Simulation summary

| Compound | Space group | System | Theory | Remark | Result | measured |
|---|---|---|---|---|---|---|
| HgZnS2 | P3m1 | - | PBE | - | mean atomic volume 23 Å³/atom | - |
| Ba3O9SnTi2 | Cmm2 | - | PBEsol | - | lowest optical phonon frequency at Γ (imaginary shown as negative) 89.18 cm⁻¹ | - |
| CoCuNi2 | P2/m | - | PBEsol | - | net magnetic moment μ 0.7 μ_B/atom | - |
| BaHg3 | Pm-3m | - | PET-OMAD-S (machine-learned potential) | - | mean atomic volume 29 Å³/atom | - |
| α-zirconium monosilicide | Pnma | (010) biaxial strain, ε = +0.75% | PBE | - | a-axis lattice constant 7.070 Å; b 3.782 Å; lattice constant c 5.362 Å; crystal density 5.526 g/cm³; mean distance to the closest neighbouring atom 2.612 Å; shortest center-to-vertex distance in the Si coordination polyhedron 2.477 Å | ZrSi (Pnma): a = 6.968, b = 3.778, c = 5.291 Å (diffraction, on the paper's own axes); unstrained ZrSi (B27 orthorhombic, Pnma): density = 5.56 g/cm³ |
| C14 Fe2Sc | P6_3/mmc | (0001) biaxial strain, ε = -1% | LDA | - | net magnetic moment μ 0.6 μ_B/atom | unstrained Fe2Sc (P63/mmc): net moment = 0.967 μB/atom (at 4.2 K, by magnetometry) |
| FeNi | Pmmn | - | LDA (VWN) | - | net magnetic moment μ 1.5 μ_B/atom | Fe0.5Ni0.5 (alloy, Fm-3m): saturation moment per atom = 1.65 μB (magnetisation) |
| CdO6Zn5 | Cm | (100)-plane biaxial strain: +2.4%, cell clamped out of plane | LDA | doubtful | strain energy 13.11 meV/atom | - |